Calculated properties

With PBEsol, we obtain for Ag (R$\bar{3}$m) a V/N of 17 A^3/atom. Measurements on Ag (Fm-3m) find a volume of 17.06 Å³/atom (diffraction).
Calculations on WCr2Si6 (C222) (-1% biaxial strain in the (001) plane) with PBEsol yield a V/N of 12 A^3/atom.
Calculations on MnS (P6$_{3}$/mmc) with PET-OMat-S (machine-learned potential) yield a V/N of 15 A^3/atom. When MnS (F-43m) is measured, the volume is 21.95 Å³/atom (diffraction).
With PBE+D3(BJ), we obtain for Li$_{4}$AsH (I4$_{1}$/a) a V/N of 14 A^3/atom.
With rev-vdW-DF2, we obtain for Mo$_{2}$S$_{3}$Se (P3m1) a V/N of 18 A^3/atom.
With PBE+D3(BJ), we obtain for SbNbC$_{2}$ (R3m) a V/N of 18 A^3/atom.
Calculations on Cu$_{2}$NiPb (Fm$\bar{3}$m) with optB88-vdW yield a V/N of 15 A^3/atom.
Calculations on RbCa$_{4}$AsO$_{3}$ (P$\bar{6}$m2) (uniaxial strain ∥ [0001]: -1.6%) with PBE yield a V/N of 25 A^3/atom.
With r2SCAN, we obtain for ZnHgS2 (R3m) a V/N of 23 A^3/atom.
With SevenNet-l3i5 (machine-learned potential), we obtain for SnSiO4 (F-43m) a V/N of 23 A^3/atom.
Calculations on SnGeO$_{2}$ (P4/nmm) (uniaxial strain ∥ [110]: +3%) with rev-vdW-DF2 yield a V/N of 16 A^3/atom.
With rev-vdW-DF2, we obtain for GeS (P63mc) a V/N of 25 A^3/atom. Experiment gives GeS (Pnma) a volume of 20.48 Å³/atom (diffraction).
With LAK, we obtain for MgZnO$_{2}$ (P3m1) (-1% biaxial strain parallel to (0001)) a V/N of 12 A^3/atom.
With PBEsol, we obtain for LiAgH$_{2}$ (R$\bar{3}$m) a V/N of 10 A^3/atom.
Calculations on Al$_{3}$PAs$_{2}$ (Imm2) with PET-MAD-S 1.6 (machine-learned potential) yield a V/N of 22 A^3/atom.
Calculations on HfSc3N4 (Pm-3m) (-1.5% uniaxial strain along [001]) with RPBE yield a V/N of 12 A^3/atom.